DFT results

With r2SCAN, we obtain for rock-salt SeSr (Fm-3m) ((001) biaxial strain, ε = -3.6%) a computed min. direct gap of 3.038 eV. As measured, unstrained SeSr (Fm-3m) has a smallest direct gap of 4.47 eV (single crystal, optical spectra).